| compound | symmetry | case | functional | remark | top zone-centre optical mode [cm-1] | experimental value |
|---|---|---|---|---|---|---|
| Al4Sb3P | P-43m | - | DFT (PBEsol) | without LO-TO splitting | 363 | - |
| Hg5S3Se2 | R3m | - | PET-MAD-S 1.6 (machine-learned potential) | without LO-TO splitting | 263 | - |
| tetragonal zirconia | - | under biaxial strain of +3% in the (110) plane, other dimensions fixed | DFT (PBE) | without LO-TO splitting | 584 | unstrained ZrO2 (tetragonal, P42/nmc): highest zone-centre phonon 648 cm⁻¹ (powder, Raman spectroscopy) |
| AlB2-type tantalum diboride | P6/mmm | - | DFT (PBEsol) | without LO-TO splitting | 819 | - |
| W2IrAg | Pmm2 | - | MACE-MPA-0 (machine-learned potential) | without LO-TO splitting | 181 | - |
| InB3P4 | R3m | - | PET-OMAD-S (machine-learned potential) | without LO-TO splitting | 775 | - |
| NaCl-type cesium chloride | - | under 3 GPa | DFT (PBE) | without LO-TO splitting | 130 | CsCl (Pm-3m): highest zone-centre phonon 101 cm⁻¹ (film, far-infrared transmission) |
| LuScNiO4 | I4mm | - | MACE-MPA-0 (machine-learned potential) | without LO-TO splitting | 795 | - |
| InGa3Sb4 | R3m | - | DFT (LDA) | without LO-TO splitting | 218 | - |
| gallium nitride | - | - | PBEsol+D3(BJ) | without LO-TO splitting | 694 | highest zone-centre phonon 692 cm⁻¹ (300 K, inelastic x-ray scattering) |
| hafnium silicate | Cmmm | ε_biax = -1% in the (001) plane | DFT (PBE) | without LO-TO splitting | 852 | unstrained HfSiO4 (I41/amd): highest zone-centre phonon 1018 cm⁻¹ (Raman spectroscopy) |
| Mg2CdPAs | P3m1 | -1.2% biaxial strain in the (0001) plane | DFT (PBE) | without LO-TO splitting | 302 | - |
| hcp Rh | P63/mmc | at 1.5 GPa | DFT (PBEsol) | without LO-TO splitting | 258 | - |
| B2 ruthenium monosilicide | - | - | DFT (PBE) | without LO-TO splitting | 224 | - |
| HfSiC2 | Cm | - | PET-MAD-S 1.6 (machine-learned potential) | without LO-TO splitting | 931 | - |
| FeAu3 | Pm-3m | - | DFT (PBEsol) | not the ground state; without LO-TO splitting | 166 | - |
| CrReO6 | P4mm | - | PET-OMat-S (machine-learned potential) | doubtful: it relaxed to a cell whose proportions differ from the given one's by over 8%; without LO-TO splitting | 1022 | - |
| HfNbC2 | P-6m2 | lattice parameters set to TiNbC2 values | PET-OMat-S (machine-learned potential) | without LO-TO splitting | 708 | - |
| CdHgS2 | P3m1 | -1% uniaxial strain parallel to [0001] | DFT (PBE) | without LO-TO splitting | 285 | - |
| L12 HfRh3 | - | ε_biax = -2.4% in the (001) plane | DFT (r2SCAN) | without LO-TO splitting | 224 | - |
| A15 trivanadium silicide | Pm-3n | under 4 GPa | PET-OMat-S (machine-learned potential) | without LO-TO splitting | 353 | - |
| LaBiAl2O6 | P4/mmm | - | SevenNet-l3i5 (machine-learned potential) | without LO-TO splitting | 681 | - |
| Si2GeSn | P-4m2 | -3% uniaxial strain parallel to [001] | DFT (LDA) | without LO-TO splitting | 372 | - |
| hexagonal WC | P-6m2 | +1% biaxial strain in the (0001) plane | PET-OMat-S (machine-learned potential) | without LO-TO splitting | 601 | - |